First-principles data

Crystal & Space group & System & Theory & Result & experimental value \\
\hline
Cd2 Hg1 Se1 Te2 & P3m1, No. 156 & - & revPBE+D3(BJ) & Voigt–Reuss–Hill shear modulus 9.11 GPa; polycrystalline Young's modulus (Hill) 25.66 GPa; C$_{11}$ 67.59 GPa; C$_{12}$ 39.18 GPa; C$_{13}$ 34.43 GPa & - \\
zinc-blende SiGe & F-43m & - & LDA & Voigt–Reuss–Hill shear modulus 62.58 GPa; polycrystalline Young's modulus (Hill) 151.1 GPa & - \\
N2 Rb1 Sc1 Zn1 & P$\bar{4}$m2, No. 115 & - & GGA-PBE & Voigt–Reuss–Hill shear modulus 18.17 GPa; polycrystalline Young's modulus (Hill) 48.86 GPa; C$_{11}$ 121.2 GPa; C$_{12}$ 57.75 GPa; C$_{13}$ 13.77 GPa & - \\
zinc-blende AlP & F$\bar{4}$3m, No. 216 & - & r²SCAN & Voigt–Reuss–Hill shear modulus 51.58 GPa; polycrystalline Young's modulus (Hill) 130.0 GPa; energy relative to wurtzite -5.19 meV/atom; Poisson's ratio ν$_{H}$ in the Hill approximation 0.261; Vickers hardness (empirical model) 7.789 GPa & Vickers hardness = 9.4 GPa (zincblende) \\
K1 Mg1 Sb1 & P4/nmm, No. 129 & constrained to the KMgBi lattice & GGA-PBEsol & Voigt–Reuss–Hill shear modulus 13.69 GPa; polycrystalline Young's modulus (Hill) 32.71 GPa; C$_{11}$ 47.97 GPa; C$_{12}$ 3.63 GPa; C$_{13}$ 9.26 GPa & - \\
ordered Mg$_{0.5}$Hg$_{0.5}$Se$_{0.5}$Te$_{0.5}$ & Pmm2, No. 25 & - & PET-OMat-S (machine-learned potential) & Voigt–Reuss–Hill shear modulus 13.68 GPa; polycrystalline Young's modulus (Hill) 36.65 GPa; Poisson's ratio ν$_{H}$ in the Hill approximation 0.339; longitudinal wave speed c$_{L}$ in a polycrystal 3.173 km/s; polycrystalline transverse sound velocity 1.566 km/s; Θ$_{D}$ (elastic) 164.7 K & - \\
Ag2InAl3 & Fmm2 & - & MACE-MPA-0 (machine-learned potential) & Voigt–Reuss–Hill shear modulus 13.05 GPa; polycrystalline Young's modulus (Hill) 36.71 GPa & - \\
Li2 O6 Ta1 V1 & R$\bar{3}$, No. 148 & constrained to the Li$_{2}$TaAsO$_{6}$ lattice & MACE-MPA-0+D3(BJ) (machine-learned potential) & Voigt–Reuss–Hill shear modulus 101.2 GPa; polycrystalline Young's modulus (Hill) 255.6 GPa; C$_{11}$ 322.5 GPa; C$_{12}$ 94.04 GPa; C$_{13}$ 128.6 GPa; C$_{33}$ 270.0 GPa & - \\
MoWO4 & Cmmm & - & PET-OMAD-S (machine-learned potential) & Voigt–Reuss–Hill shear modulus 128.9 GPa; polycrystalline Young's modulus (Hill) 334.8 GPa; Poisson's ratio ν$_{H}$ in the Hill approximation 0.299; longitudinal wave speed c$_{L}$ in a polycrystal 7.175 km/s; polycrystalline transverse sound velocity 3.844 km/s; Θ$_{D}$ (elastic) 576.3 K & - \\
Mo3 Pt1 & Pm$\bar{3}$m, No. 221 & - & MACE-MPA-0 (machine-learned potential) & Voigt–Reuss–Hill shear modulus 80.33 GPa; polycrystalline Young's modulus (Hill) 219.7 GPa; C$_{11}$ 351.4 GPa; C$_{12}$ 238.2 GPa; C$_{44}$ 101.6 GPa; Poisson's ratio ν$_{H}$ in the Hill approximation 0.367 & - \\
As1 Bi1 Cu2 Mn2 & P4mm, No. 99 & - & SevenNet-l3i5 (machine-learned potential) & Voigt–Reuss–Hill shear modulus 25.10 GPa; polycrystalline Young's modulus (Hill) 65.02 GPa; C$_{11}$ 92.96 GPa; C$_{12}$ 38.62 GPa; C$_{13}$ 28.20 GPa; C$_{33}$ 100.4 GPa & - \\
Cd1 Se1 & P6$_{3}$/mmc, No. 194 & constrained to the CdS lattice & GGA-PBEsol & Voigt–Reuss–Hill shear modulus 24.64 GPa; polycrystalline Young's modulus (Hill) 69.25 GPa; C$_{11}$ 145.3 GPa; C$_{12}$ 105.8 GPa; C$_{13}$ 105.5 GPa; C$_{33}$ 180.9 GPa & unstrained Cd1 Se1 (P63mc): shear modulus = 15.29 GPa (polycrystal, 295 K, from pulse-echo speeds of sound), Young's modulus = 42 GPa \\